DFT results

r²SCAN gives Mn₂Co₁₂P₇ (manganese cobalt phosphide) (No. 174) a crystallographic density Dx of 7.41 g/cm^3, an energy relative to competing phases of -2 meV/atom, a crystal binding energy relative to isolated atoms of 4.65 eV atom⁻¹ and a total DOS at the Fermi energy of 0.22 per eV per atom.

HSE06 predicts that Mg3(BO3)(CO3)(OH) (P-1) has a computed Eg (direct) of 7.50 eV, a crystallographic density Dx of 2.89 g/cm^3 and an energy relative to competing phases of 28 meV/atom.

r²SCAN+rVV10 predicts that Ru₂WO₇ (ruthenium tungsten oxide) (No. 2) has a net magnetization of 0.20 Bohr magnetons per atom.

r²SCAN gives BaSr3Pt5 (Pmc21) an average volume per atom of 25.9 Å³/atom.

r²SCAN+U+rVV10 gives MnSnVO₆ (manganese tin vanadium oxide) (No. 149) a net magnetization of 0.44 Bohr magnetons per atom.

r²SCANh gives AuI (gold monoiodide) (No. 138) a formation energy from the elements of -0.12 eV atom⁻¹. In experiments on it, the formation enthalpy is 0 eV/atom (powder, 298.15 K, evaluated thermochemical table).

r²SCAN+rVV10 gives Au₂Sc₂SnS₄ (gold scandium tin sulfide) (No. 164) a net magnetization of 0.00 Bohr magnetons per atom.

r²SCAN+rVV10 predicts that Co₂IrO₆ (cobalt iridium oxide) (No. 162) has a maximum atomic magnetic moment μ_max of 0.85 μB, a saturation magnetisation μ_0M_s of 0.00 T and an energetic preference for ferromagnetism over the lowest-lying alternative ordering of -13 meV per magnetic atom.

r²SCAN predicts that Ba₂CaY₂C₃ (barium calcium yttrium carbide) (No. 2) has an average volume per atom of 30.6 Å³/atom.

r²SCANh predicts that PbTa₄O₁₁ (lead tantalum oxide) (No. 13) has an average volume per atom of 12.7 Å³/atom. Experiment gives PbTa4O11 (R3) a volume of 12.94 Å³/atom (diffraction).

PBEsol+DMFT at 600 K with a fixed double counting, paramagnetic predicts that the Zr-V-Mn compound Zr₂VMn₃ (No. 194) (double counting: fixed, kelvin: 600) has a charge gap of the paramagnetic DMFT solution of 0.0 eV, a mass enhancement m*/m from DFT+DMFT of 2.20, a DMFT-calculated electronic heat capacity coefficient per f.u. of 52.7 mJ/(mol K²), a maximum single-axis long-lived local moment of the paramagnetic phase from DMFT of 1.20 μB and a largest DMFT instantaneous local moment m_inst along the spin quantisation axis of 2.47 μB.

r²SCAN+rVV10 predicts that PtZrIrS₅ (platinum zirconium iridium sulfide) (No. 6) has a crystallographic density Dx of 6.76 g/cm^3, an energy relative to competing phases of 53 meV/atom, a crystal binding energy relative to isolated atoms of 5.33 eV atom⁻¹ and a total DOS at the Fermi energy of 0.04 per eV per atom.

r²SCAN+rVV10 predicts that the (0001) face of Tl₆Se₂S (No. 148) has a surface formation energy of 0.18 J/m².

HSE06 gives Mn₃SiO₈ (No. 12) a formation energy from the elements of -1.90 eV atom⁻¹.

r²SCAN+rVV10 gives Zn₂TiTe₄ (zinc titanium telluride) (No. 143) an average volume per atom of 28.7 Å³/atom.

r²SCAN+rVV10 predicts that Al₃SbO₆ (No. 162) has an average volume per atom of 11.2 Å³/atom.

r²SCAN predicts that the Ti-Co-Rh-In compound Ti₂Co₃RhIn₂ (No. 129) (remark: the magnetic order is undecided) has a maximum atomic magnetic moment μ_max of 1.41 μB, a saturation magnetisation μ_0M_s of 0.11 T, a magnitude of the spin polarization at the Fermi level of 40 % and an energetic preference for ferromagnetism over the lowest-lying alternative ordering of -20 meV per magnetic atom.

r²SCAN+rVV10 gives Cr₃OsO₆F₂ (No. 3) a shear modulus G of 97 GPa and a Young's modulus E of 252 GPa.

r²SCAN gives the Fe-Pd-Al compound FePd₃Al₄ (No. 146) a formation energy from the elements of -0.68 eV atom⁻¹.

HSE06 predicts that LiB₂C₅N (No. 44) has a computed electronic band gap of 1.10 eV.

r²SCAN gives the (100) face of LaRh₄Si₄ (lanthanum rhodium silicide) (No. 87) an electron work function of 3.26 eV.

r²SCAN predicts that BaZnO (barium zinc oxide) (No. 139) has an average volume per atom of 19.1 Å³/atom.

r²SCAN gives Ge2WO5 (Pbcn) a net magnetization of 0.00 Bohr magnetons per atom.

the learned potential PET-MAD, at its own relaxed structure and not DFT's predicts that Zn₇W₃O₁₃ (zinc tungsten oxide) (No. 1) has a volume after relaxation with a machine learning potential of 12.57 Å³/atom, an E_f (MLIP energies, MLIP-relaxed geometries) of -1.706 eV atom⁻¹ and a machine-learned force field energy above the hull of competing phases at MLFF-optimised geometries of 139 meV/atom.

r²SCAN predicts that the (100) face of SrCr₄N₄ (strontium chromium nitride) (No. 87) has a surface formation energy of 1.43 J/m².

r²SCAN+U gives Cu₂FeF₆ (copper iron fluoride) (No. 63) (remark: the magnetic order is undecided) a maximum atomic magnetic moment μ_max of 3.53 μB, a saturation magnetisation μ_0M_s of 0.00 T and an energetic preference for ferromagnetism over the lowest-lying alternative ordering of 0.0 meV per magnetic atom.

scattering in proportion to the density of states in r²SCAN with spin-orbit coupling gives CdGa₆GeAs₈ (No. 216) (temperature: 300) an undoped Seebeck coefficient at 300 K (scattering rate proportional to the DOS) of -96 uV/K.

r²SCAN predicts that BaZr₂O₅ (barium zirconium oxide) (No. 65) has an average volume per atom of 14.4 Å³/atom.

r²SCAN predicts that the (110) surface of Nb2VCrAs4 (P2/m) has an electron work function of 4.92 eV.

PBEsol+DMFT at 600 K with a fixed double counting, paramagnetic predicts that LaCrCo₈Si₄ (lanthanum chromium cobalt silicide) (No. 140) (double counting: fixed, bands: pbesol, kelvin: 600) has a charge gap of the paramagnetic DMFT solution of 0.0 eV, a mass enhancement m*/m from DFT+DMFT of 1.68, a DMFT-calculated electronic heat capacity coefficient per f.u. of 78.1 mJ/(mol K²), a DMFT persistent local moment of 0.74 μB and an instantaneous local moment from dynamical mean-field theory of 2.08 μB.

r²SCAN+U predicts that CuGeO₃ (copper metagermanate) (No. 57) has a formation energy from the elements of -1.44 eV atom⁻¹.

r²SCAN+rVV10 gives Nb₂SiO₇ (No. 127) a formation energy from the elements of -2.71 eV atom⁻¹.